Computed values

hexagonal AlN (aluminum nitride) (space group P63/mmc, no. 194), gap: G0W0 / the Bethe-Salpeter equation (on r2SCAN's bands, from G0W0's gap) / computed optical gap (first bright exciton, based on the G₀W₀ band gap): 7.43 eV
alpha-quartz germanium dioxide (space group P3121, no. 152) / r2SCAN, averaged at 300 K / avg. mh*: 8.087 m_0
trigonal Na3C (space group P-3, no. 147), wavelength: 633, thickness: 10 / r2SCAN+rVV10, for the best-conducting or the mean polarisation / lowest plasmon energy for the most conductive or the average polarisation: 6.16 eV
trigonal MnBr3 (manganese tribromide) (space group P31, no. 144) / r2SCAN+rVV10 / mass per unit volume: 4.59 g/cm³ / ΔE vs. competing phases: 52 meV atom⁻¹ / cohesive energy of the solid: 2.87 eV per atom
cubic LaOs4Sb12 (space group Im-3, no. 204) / r2SCAN / computed energy band gap: 0.0 eV [experiment: band gap 0 eV (a metal, no gap)]
CaB3C2N (space group C2) / HSE06 / computed smallest valence-to-conduction band separation at the same k-point: 1.09 eV / mass per unit volume: 2.30 g/cm³
Li4Sr3CaAs4 (space group P63mc) / r2SCAN+rVV10 / cell volume per atom: 23 A^3/atom
monoclinic SnGeS3 (space group Cc, no. 9) / DD-r2SCANH with spin-orbit coupling / computed energy band gap: 3.5 eV [experiment: SnGeS3 (monoclinic): band gap 2.23 eV]
hexagonal Na3AgSn (space group P-6m2, no. 187) / r2SCAN+rVV10 / cell volume per atom: 29 A^3/atom
Sn2(BO3)I (space group P321) / r2SCAN+rVV10 / computed energy band gap: 2.4 eV
orthorhombic CuHS (space group Pnma, no. 62) / r2SCAN+D4 / mass per unit volume: 4.19 g/cm³ / ΔE vs. competing phases: 21 meV atom⁻¹
In2TaSe2 (space group R3m) / phonons alone in PBEsol, at 300 K / electron mean free path λ (300 K): 6.3 nm